Computed values

We ran vdW-DF2 on Pb₆SiC₃ (space group R3m) and found that its volume per atom is 26 Å3/atom.

When CuZr₂ (space group C2/m) (-1.2% biaxial strain in the (010) plane) is calculated with EAM (force field), the volume per atom is 19 Å3/atom. As measured, unstrained CuZr2 (I4/mmm) has a volume of 19.33 Å³/atom (diffraction).

When ordered In₀.₅Ga₀.₅S₀.₂₅Se₀.₇₅ (space group P3m1) (at 2 GPa) is calculated with r2SCAN+D3(BJ), the volume per atom is 25 Å3/atom.

We ran revPBE+D3(BJ) on aurous bromide (space group Fm3̄m) and found that its volume per atom is 23 Å3/atom. Experimentally, AuBr (I41/amd) has a volume of 27.85 Å³/atom (diffraction).

When Nb2WCN2 (space group Amm2) is calculated with SevenNet-l3i5 (machine-learned potential), the volume per atom is 11 Å3/atom.

We ran r²SCAN on BiAlPAs (space group P3m1) and found that its volume per atom is 28 Å3/atom.

When ZnCd₂WN₄ (space group Pc) (+0.75% biaxial strain in the (001) plane) is calculated with GGA-PBEsol, the volume per atom is 14 Å3/atom.

We ran GGA-PBEsol on HgPbO₃ (space group R32) (-2% biaxial strain in the (0001) plane) and found that its volume per atom is 15 Å3/atom.

We ran PET-OMat-S+D3(BJ) (machine-learned potential) on ordered In₀.₅Ga₁.₅O₃ (space group Cm) and found that its volume per atom is 12 Å3/atom.

When ordered NiGe₀.₂₅Si₀.₇₅ (space group Pm) (at 4 GPa) is calculated with GFN1-xTB (tight binding) (remark: doubtful: it relaxed to a cell whose proportions differ from the given one's by over 8%), the volume per atom is 13 Å3/atom.

We ran r²SCAN on HfZr5Au2Ag (space group Fmm2) (+1.5% biaxial strain in the (001) plane) and found that its volume per atom is 21 Å3/atom.

When alpha-CsPbI3 (space group Pm-3m) is calculated with PBE+D3, the volume per atom is 50 Å3/atom. Measurements on CsPbI3 (Pnma) find a volume of 44.51 Å³/atom (295 K, diffraction).

When Ba₈Sb₄OH₂ (space group I4/mmm) (-1.2% biaxial strain in the (001) plane) is calculated with GGA-PBEsol, the volume per atom is 33 Å3/atom.

We ran PET-OMAD-S (machine-learned potential) on Mg₂AsH (space group P4/mmm) and found that its volume per atom is 16 Å3/atom.

We ran TPSS on HfTeF₂ (space group P4/mmm) (-2% biaxial strain in the (001) plane) and found that its volume per atom is 23 Å3/atom.

We ran GGA-PBEsol on skutterudite iridium triantimonide (-1.6% uniaxial strain along [111]) and found that its volume per atom is 25 Å3/atom. In experiments on unstrained IrSb3 (Im-3), the volume is 24.73 Å³/atom (diffraction).